{"formula": "monoclinic Al₇Cu", "sg": "Cm, no. 8", "case": "lead incorporated on the aluminum sublattice (PbAl) (next to 8 Al and 4 Cu), substitution level 1/42", "xc": "r2SCAN meta-GGA", "density of states N(E) averaged over approximately EF ± 0.4 eV [states/eV per atom]": 0.338}
{"formula": "tetragonal RhVNb₂", "sg": "P4₂/mmc, no. 131", "case": "tungsten incorporated on the vanadium sublattice (W(V)), substitution level 1/8", "xc": "DFT (PBEsol)", "density of states N(E) averaged over approximately EF ± 0.4 eV [states/eV per atom]": 1.027}
{"formula": "cubic BiCu₆O₈", "sg": "Fm3̄m, no. 225", "case": "neutral vacancy on the oxygen sublattice (VO), 30-site supercell", "xc": "DFT (PBEsol)", "density of states N(E) averaged over approximately EF ± 0.4 eV [states/eV per atom]": 0.556}
{"formula": "orthorhombic NiZr₃O", "sg": "Cmcm, no. 63", "xc": "HSE06 hybrid DFT", "density of states N(E) averaged over approximately EF ± 0.4 eV [states/eV per atom]": 0.475}
{"formula": "orthorhombic AuCuAg₁₂", "sg": "Cmmm, no. 65", "xc": "r2SCAN meta-GGA", "density of states N(E) averaged over approximately EF ± 0.4 eV [states/eV per atom]": 0.253, "E_mix (ref. Ag₆Cu and Ag₆Au, both I4/mmm) [meV atom⁻¹]": -0.940}
{"formula": "hexagonal AlCuTi", "sg": "P6̄m2, no. 187", "xc": "SOGGA11", "density of states N(E) averaged over approximately EF ± 0.4 eV [states/eV per atom]": 0.778}
{"formula": "hexagonal Al₃RhCa₂", "sg": "P6₃/mmc, no. 194", "case": "neutral vacancy on the calcium sublattice (VCa), 36-site supercell", "xc": "HSE06 hybrid DFT", "density of states N(E) averaged over approximately EF ± 0.4 eV [states/eV per atom]": 0.428}
{"formula": "tetragonal Ru₂BaAsP", "sg": "I4mm, no. 107", "case": "germanium incorporated on the arsenic sublattice (GeAs), substitution level 1/5", "xc": "DFT (PBEsol)", "density of states N(E) averaged over approximately EF ± 0.4 eV [states/eV per atom]": 0.382}
{"formula": "monoclinic PdZr₂Ge₂", "sg": "C2/m, no. 12", "case": "neutral vacancy on the germanium sublattice (VGe) (next to 1 Ge, 3 Pd and 5 Zr), 30-site supercell", "xc": "DFT (PBEsol)", "density of states N(E) averaged over approximately EF ± 0.4 eV [states/eV per atom]": 0.532}
{"formula": "monoclinic AlCa₂Ba", "sg": "P2₁/m, no. 11", "xc": "DFT (PBEsol)", "density of states N(E) averaged over approximately EF ± 0.4 eV [states/eV per atom]": 1.035}
{"formula": "ferberite (iron tungstate)", "sg": "P2/c, no. 13", "experimental value": "ordered moment = 4.75 μB (for Fe, 30 K, neutron powder diffraction)", "xc": "DFT (PBEsol)", "density of states N(E) averaged over approximately EF ± 0.4 eV [states/eV per atom]": 0.476, "spin polarization near EF [%]": -99.70, "maximum spin magnetic moment on a single atom [μ_B]": 3.446}
{"formula": "Mo3W5N8", "sg": "C2/m", "xc": "vdW-DF-cx", "density of states N(E) averaged over approximately EF ± 0.4 eV [states/eV per atom]": 0.367}
{"formula": "tetragonal Pd₄Sr₂GeAs₃", "sg": "P4̄m2, no. 115", "xc": "DFT (PBEsol)", "remark": "doubtful: it relaxed to a cell whose proportions differ from the given one's by over 8%", "density of states N(E) averaged over approximately EF ± 0.4 eV [states/eV per atom]": 0.517}
{"formula": "cubic Ni₄RhNb", "sg": "F4̄3m, no. 216", "xc": "r2SCAN+rVV10", "remark": "doubtful: a missing or small moment may come from starting with too little spin, or none", "density of states N(E) averaged over approximately EF ± 0.4 eV [states/eV per atom]": 1.090}
{"formula": "monoclinic NbMoAs₃", "sg": "C2/m, no. 12", "xc": "HSE06 hybrid DFT", "density of states N(E) averaged over approximately EF ± 0.4 eV [states/eV per atom]": 0.345}
{"formula": "monoclinic Sn₄Si₄CGe₇", "sg": "Pm, no. 6", "case": "neutral vacancy on the silicon sublattice (VSi) (site 3 of 4), 32-site supercell", "xc": "DFT-LDA", "density of states N(E) averaged over approximately EF ± 0.4 eV [states/eV per atom]": 0.216}